At the r²SCAN level, tetragonal ordered Cd0.8Zn0.2Se [I-4m2, #119] (-0.8% uniaxial strain along [001]) shows a volume of 27.5 Å3/atom.
At the PBE level, tetragonal Ba3NiP2O [P4/mmm, #123] shows a volume of 29.7 Å3/atom.
At the optB88-vdW level, tetragonal HfSn3O6 [P4/mmm, #123] (at 4 GPa) shows a volume of 13.7 Å3/atom.
According to CHGNet 0.3.0 (machine-learned potential), high-temperature hexagonal caesium copper trichloride (at 1 GPa) has a volume of 26.2 Å3/atom. Experimentally, CsCuCl3 (P6122) at ambient pressure has a volume of 26.94 Å³/atom (diffraction).
According to PET-OMAD-S (machine-learned potential), GaAl3N4 [Pm] has a volume of 10.7 Å3/atom.
At the PBEsol level, trigonal Sn4SiC3 [P3m1, #156] shows a volume of 17.3 Å3/atom.
According to PBEsol+D3, hexagonal GaBNP [P-6m2, #187] (+1.6% uniaxial strain along [11-20]) has a volume of 14.8 Å3/atom.
According to PW91, orthorhombic Pb2HfTiO6 [Amm2, #38] has a volume of 14.0 Å3/atom.
According to SevenNet-0 (machine-learned potential), Pt2Co3Ge2Si3 [P3m1] has a volume of 15.3 Å3/atom.
At the PBEsol level, orthorhombic Cr2AlB2 [Cmmm, #65] shows a volume of 9.2 Å3/atom.
At the PBEsol level, tetragonal NbGa3 [I4/mmm, #139] shows a volume of 15.4 Å3/atom. As measured, NbGa3 (I4/mmm) has a volume of 15.69 Å³/atom (diffraction).
According to spline MEAM (force field), ω-titanium (-0.5% uniaxial strain along [11-20]) has a volume of 17.2 Å3/atom. Experiment gives unstrained Ti (P63/mmc) a volume of 17.64 Å³/atom (diffraction).
According to SevenNet-l3i5 (machine-learned potential), AlB2-type tantalum diboride has a volume of 9.3 Å3/atom. Measurements on it find a volume of 8.98 Å³/atom (diffraction).
At the LDA level, diamond cubic Si [Fd-3m] shows a volume of 20.0 Å3/atom. In the lab, it shows a volume of 20.02 Å³/atom (diffraction).
According to PET-MAD-S 1.6 (machine-learned potential), tetragonal ordered Ge2.5Si0.5N4 [I-4, #82] has a volume of 10.9 Å3/atom.
According to PBE, rhombohedral AuAg [R-3m, #166] has a volume of 17.8 Å3/atom.